First-principles data

formula; symmetry; system; expt.; theory; result
C₆H₄N₂O; P2₁/c; -; a = 7.874, b = 6.058, c = 11.628 Å (single crystal, 295 K, single-crystal X-ray diffraction, on the paper's own axes); HSE06+D3; "unit cell dimension a 7.996 angstrom; b 5.903 angstrom; c 11.48 angstrom; density ρ 1.473 g/cc; mean nearest-neighbour distance 1.148 angstrom; lattice angle β of the conventional cell 88.82 degrees"
ZrPtSe3Te; Cm; at 1 GPa; -; r²SCAN+D3(BJ); "unit cell dimension a 13.99 angstrom; b 3.733 angstrom; c 6.254 angstrom; density ρ 7.348 g/cc; mean nearest-neighbour distance 2.577 angstrom; minimum first-shell coordination distance d_min of Se 2.528 angstrom"
CuMnZrS₄; Imma; -; -; DFT-r2SCAN; "unit cell dimension a 7.262 angstrom; b 7.298 angstrom; c 10.16 angstrom; density ρ 4.171 g/cc; mean nearest-neighbour distance 2.353 angstrom"
PtCo₂CuRuAl₅; Cm; ε_[010] = +3%, uniaxial; -; DFT-r2SCAN; "unit cell dimension a 11.91 angstrom; b 4.128 angstrom; c 6.817 angstrom; density ρ 7.244 g/cc; mean nearest-neighbour distance 2.441 angstrom; minimum first-shell coordination distance d_min of Al 2.335 angstrom"
LaSc₃O₆; Imm2; -; -; DFT-r2SCAN; "unit cell dimension a 5.712 angstrom; b 8.014 angstrom; c 5.499 angstrom; density ρ 4.878 g/cc; mean nearest-neighbour distance 2.095 angstrom"
Pt5Ni; P4/mmm; no spin; -; DFT-PBEsol; "unit cell dimension a 2.747 angstrom; c 11.33 angstrom; density ρ 20.09 g/cc; mean nearest-neighbour distance 2.661 angstrom"
ordered InP₀.₈Sb₀.₂; I4̄m2; -; -; DFT-r2SCAN; "unit cell dimension a 4.270 angstrom; c 30.12 angstrom; density ρ 4.957 g/cc; mean nearest-neighbour distance 2.595 angstrom; minimum first-shell coordination distance d_min of Sb 2.769 angstrom; distance from Sb to its farthest first-shell neighbor 2.769 angstrom"
C2H8ClN5O; P-1; -4.5% uniaxial strain along [001]; -; r²SCAN+D3(BJ); "unit cell dimension a 6.275 angstrom; b 6.215 angstrom; c 8.360 angstrom; density ρ 1.594 g/cc; mean nearest-neighbour distance 1.138 angstrom; minimum first-shell coordination distance d_min of N 1.017 angstrom"
Fe₃Sn₂; R3̄m; (0001) plane strained biaxially by +1.5%; unstrained Fe3Sn2 (rhombohedral, R-3m): a = 5.344, c = 19.845 Å; DFT-PBEsol; "unit cell dimension a 5.327 angstrom; c 19.27 angstrom; density ρ 8.522 g/cc; mean nearest-neighbour distance 2.575 angstrom; minimum first-shell coordination distance d_min of Fe 2.510 angstrom; distance from Fe to its farthest first-shell neighbor 2.799 angstrom"
CCl4; Cmc21; -; -; HSE06+D3; "unit cell dimension a 9.760 angstrom; b 9.856 angstrom; c 5.980 angstrom; density ρ 1.776 g/cc; mean nearest-neighbour distance 1.757 angstrom"
AgCu₂In₅; Cm; (001) plane strained biaxially by -1.6%; -; DFT-r2SCAN; "unit cell dimension a 9.244 angstrom; b 3.111 angstrom; c 11.69 angstrom; density ρ 8.145 g/cc; mean nearest-neighbour distance 2.802 angstrom; minimum first-shell coordination distance d_min of Ag 2.814 angstrom"
In₄N₂PAs; Pmm2; -; -; DFT-r2SCAN; "unit cell dimension a 3.889 angstrom; b 7.797 angstrom; c 5.484 angstrom; density ρ 5.924 g/cc; mean nearest-neighbour distance 2.318 angstrom"